DFT results

SrCaAu₂ (space group Amm2) by BEEF-vdW => formation energy -0.80 eV atom⁻¹
D019 MoCo3 (space group P63/mmc) by SevenNet-0 (machine-learned potential) => formation energy -0.12 eV atom⁻¹; vs experiment: formation enthalpy -21.2 kJ/mol (298 K, solid-electrolyte emf data)
Ge₃P₄ (space group P4̄3m) by LDA => formation energy 0.02 eV atom⁻¹
Pt2CuAu (space group I4/mmm) by PBEsol => formation energy 0.00 eV atom⁻¹
SrCuBi (space group P6₃/mmc) by PBEsol => formation energy -0.53 eV atom⁻¹
VAsP (space group C2/m) by SOGGA => formation energy -0.59 eV atom⁻¹
NbRh₂Pd (space group P4/mmm) by RPA@r2SCAN => formation energy -0.48 eV atom⁻¹
K₃Bi₃TeS₂Se₃ (space group Cm) by PBEsol => formation energy -0.76 eV atom⁻¹
CuGaBr₄ (space group I4̄) by RPA@r2SCAN => formation energy -0.93 eV atom⁻¹
Zr4Au (space group I4/mmm) by SG4 => formation energy -0.25 eV atom⁻¹
Nb2TaMo (space group Cmm2) by HSE06 (remark: doubtful: it includes the strain energy of another functional's geometry) => formation energy -0.05 eV atom⁻¹
FeRu₂Co₃Ga₆ (space group C2/m) by SevenNet-l3i5 (machine-learned potential) => formation energy -0.27 eV atom⁻¹
Ga₈P₅Sb₃ (space group Pm) by LDA (remark: doubtful: it includes the strain energy of another functional's geometry) => formation energy -0.25 eV atom⁻¹
CuAlSe₂ (space group P4₂/m) by rVV10 => formation energy -0.49 eV atom⁻¹
Fr₂NbSeI₃Cl₂ (space group Cm) by PBEsol => formation energy -1.29 eV atom⁻¹
Cs3RbAs4H4 (space group P1) by r2SCAN+D4 => formation energy -0.40 eV atom⁻¹
NaPd₂H (space group Fd3̄m) by mBEEF => formation energy -0.23 eV atom⁻¹
Na₂N₃I (space group P4/mbm) by SevenNet-l3i5 (machine-learned potential) => formation energy -0.49 eV atom⁻¹
RbAuSeO2 (space group C2/c) by r²SCAN => formation energy -0.73 eV atom⁻¹
PtPdTl (space group C2/m) by optPBE-vdW => formation energy -0.07 eV atom⁻¹
WRuCoCu (space group Pmmm) by LDA (remark: doubtful: it includes the strain energy of another functional's geometry) => formation energy 0.10 eV atom⁻¹
InGa₅Al₂Sb₈ (space group R3m) by r²SCAN => formation energy -0.23 eV atom⁻¹
SrCuGa (space group P4/nmm) by r²SCAN => formation energy -0.30 eV atom⁻¹
Sc₂In₂Ga₃N₇ (space group R3m) by r2SCAN+D3(BJ)-ATM => formation energy -0.69 eV atom⁻¹
BaSrGa₄ (space group F4̄3m) by r2SCAN+D3(BJ) => formation energy -0.43 eV atom⁻¹
CaCd₃Ru₂Zn₆ (space group R3m) by PET-OMAD-S (machine-learned potential) => formation energy -0.13 eV atom⁻¹
Ag₂CuSiSSe₃ (space group Cm) by PBEsol => formation energy -0.23 eV atom⁻¹
TaIr₂Ga (space group P4/mmm) by BEEF-vdW => formation energy -0.57 eV atom⁻¹
Bi3SbO8 (space group P-1) by MACE-MPA-0 (machine-learned potential) => formation energy -1.37 eV atom⁻¹
MgTiIrZn (space group F4̄3m) by optPBE-vdW => formation energy -0.49 eV atom⁻¹
Ag₃AuS₂ (space group R3̄m) by PET-OMat-S (machine-learned potential) => formation energy -0.10 eV atom⁻¹
Mo₂Ge (space group P3̄1m) by LAK (remark: doubtful: it includes the strain energy of another functional's geometry) => formation energy 0.42 eV atom⁻¹